r²SCAN run on coloradoite (HgTe) finished: cell volume per atom = 35.4 A^3/atom; vs measured: volume = 33.70 Å³/atom (diffraction)
r²SCAN run on TiVPbC (P-3m1) finished: B_0 = 124 GPa
PBEsol, with HSE06's band energies run on I-Cu2WS4 (I-42m) finished: n-type weighted mobility μ_n(m_d*/m_0)^(3/2) = 140 cm² V⁻¹ s⁻¹, μ_e ∥ c in a uniaxial crystal = 10 cm² V⁻¹ s⁻¹
r²SCAN run on Zr4ZnGa3 (Pmm2) finished: cell volume per atom = 19.2 A^3/atom